HfZrO4 (P21/c), (001) surface, 10.7 Å film
functional: DFT-LDA
surface energy: 1.7 J/m²

TiSSe (P3m1), two-dimensional crystal, 1 layer
functional: DFT-LDA
density of states within about 0.2 eV of the Fermi level: 0.268 states/eV per atom

In₂GaSb₃(010) (Imm2), 20.3 Å film
functional: r2SCAN+rVV10
electron affinity: 4.2 eV

In3AlGaN2As3 (Cm)
functional: HSE03
remark: doubtful: it includes the strain energy of another functional's geometry
energy of mixing from In3Al2N2As3 and In3Ga2N2As3 in the Cm structure: -15.75 meV/atom

Ti₂NbN₃(101̄0) (P3̄m1), 5.2 Å film
functional: DFT (PBEsol)
work function: 4.1 eV

Li₂MnO₂F(010) (Cc), 4.4 Å film
functional: MS2
largest spin moment on one atom: 3.522 μB

Ga2AsSb (P3m1), neutral Ga-on-As antisite, 36-atom cell, from the pure elements
functional: optB88-vdW
remark: doubtful: it includes the strain energy of another functional's geometry
formation energy: 1.2 eV

wurtzite InAs(101̄0) (P6₃mc), 14.9 Å film
functional: vdW-DF-cx
ionization energy: 4.9 eV
experiment: InAs (F-43m): ionisation energy 5.31 eV (photothreshold)

InAlN2 (P3m1), neutral N vacancy (next to 1 Al and 3 In), 36-atom cell
functional: r2SCAN meta-GGA
mean outward shift of the defect site's first shell of neighbours: -0.065 Å
largest shift of a host atom: 0.236 Å

WMoO6 (Pmc21), sheet, 3 layers
functional: r2SCAN+rVV10
remark: doubtful
electron affinity: 8.6 eV

InGaS₂ (P6̄m2), neutral sulfur-site vacancy (V(S)) (next to 3 In), 32-atom cell
functional: HSE06@PBE
computed widest gap near the Fermi level: 1.101 eV
computed gap between filled and empty levels: 1.101 eV

Ga₃Al₂InN₆ (P31m)
functional: SevenNet-l3i5 (machine-learned potential)
longitudinal speed of sound in a polycrystal: 7.314 km/s
transverse speed of sound in a polycrystal: 4.083 km/s
elastic Debye temperature: 592.2 K

Fe₂PtPd (Pmmm)
functional: DFT (PBEsol)
formation energy: -0.1 eV per atom

α-Si₃N₄
functional: MS2
remark: doubtful: it includes the strain energy of another functional's geometry
formation energy: -1.2 eV per atom
experiment: formation enthalpy -828.7 kJ/mol (powder, 298.15 K, fluorine combustion calorimetry)

IrCo6 (R-3)
functional: DFT (PBEsol)
volume: 11 Å³ per atom

InGaAl₄P₆ (C222), neutral phosphorus-site vacancy (V(P)) (next to 4 Al), 24-atom cell, from the pure elements
functional: PET-OMat-S (machine-learned potential)
formation energy: 3.8 eV

B2 RuAl(110) (Pm3̄m), 12.7 Å film
functional: PET-MAD-S 1.6 (machine-learned potential)
surface energy: 2.4 J/m²

ScCu₃(100) (I4/mmm), 5.9 Å film
functional: DFT (PBE)
density of states within about 0.2 eV of the Fermi level: 0.590 states/eV per atom

Ta₂NbC₃ (Immm)
functional: DFT-LDA
density of states within about 0.4 eV of the Fermi level: 0.338 states/eV per atom

InBiSc₂Te₆ (Pm)
functional: PET-MAD-S 1.6+D3(BJ) (machine-learned potential)
bulk modulus: 34 GPa

IrNi₂Au(110) (Pmmm), 6.5 Å film
functional: DFT (PBE)
surface energy: 1.5 J/m²

moncheite (PtTe₂), (101̄0) facet, 14.0 Å film
functional: DFT (PBE)
density of states within about 0.2 eV of the Fermi level: 0.396 states/eV per atom

3C-GaP(110), 9.6 Å film
functional: r2SCAN meta-GGA
ionization energy: 5.6 eV
experiment: ionisation energy 5.98 eV (single crystal, (110) face, 1x1 surface)

strontiofluorite (SrF₂), oxygen on the fluorine site (O(F)), 1 in 16
functional: DFT (PBEsol)
lattice constant a: 5.767 Å
mean distance from the doped site to its 4 nearest neighbours: 2.511 Å
change in volume per atom: 0.481 %

TiGeSi(110) (F222), 8.4 Å film
functional: r2SCAN meta-GGA
work function: 4.0 eV

HfZrTi2Ge2Si6 (C2)
functional: LAK
remark: doubtful: it includes the strain energy of another functional's geometry
energy of mixing from HfTiGeSi3 and ZrTiGeSi3 in the C2 structure: 0.364 meV/atom

Ge₂InSbTe₅ (P3m1), neutral indium-site vacancy (V(In)), 36-atom cell
functional: rVV10
mean outward shift of the defect site's first shell of neighbours: -0.076 Å
largest shift of a host atom: 0.492 Å

In₂AlAsSb₂ (P3m1), tin on the antimony site (Sn(Sb)) (next to 1 Al and 3 In), 1 in 8
functional: vdW-DF2
remark: doubtful: it includes the strain energy of another functional's geometry
substitution energy: 0.6 eV

PrFe₂GaSb(100) (I4mm), 8.2 Å film
functional: SevenNet-l3i5 (machine-learned potential)
surface energy: 0.9 J/m²

HfSSe (C2/m), two-dimensional crystal, 2 layers
functional: r2SCAN+D3(BJ)
computed smallest direct gap: 1.048 eV

LiBiCl2Br2 (Cmmm)
functional: MACE-MPA-0+D3(BJ) (machine-learned potential)
volume: 28 Å³ per atom

WMoSe₄ (C2/m)
functional: PBE+D3(BJ)
computed band gap: 0.8 eV
experiment: Mo0.5W0.5Se2 (monolayer, P63/mmc): optical gap 1.65 eV (monolayer, 12 K, photoluminescence)